Compound & Symmetry & System & measured & Functional & Remark & Result \\
\hline
ScY & P-6m2 & +2.4% biaxial strain in the (0001) plane, other dimensions held & - & DFT-PBEsol & - & calculated band gap Eg 0.00 eV \\
titanium(IV) oxide(B) & - & - & TiO2 (P42/mnm): volume 10.41 Å³/atom (diffraction) & rigid-ion Morse (force field) & doubtful: it relaxed to a cell whose proportions differ from the given one's by over 8% & mean atomic volume 12.3 A^3/atom \\
WMoSe2Te2 & P-6m2 & +1.5% biaxial strain in the (0001) plane & - & r²SCAN+D3(BJ) & doubtful: the gap is so narrow that the bands may be inverted & electron effective mass 0.61 mₑ \\
Ti2NBr & P-6m2 & +2% biaxial strain in the (0001) plane & - & DFT-r2SCAN & - & electronic DOS in a window of about ±0.2 eV centered on the Fermi energy 0.491 states/eV per atom; mean Fermi velocity ⟨vF⟩ 3.093 10⁵ m/s \\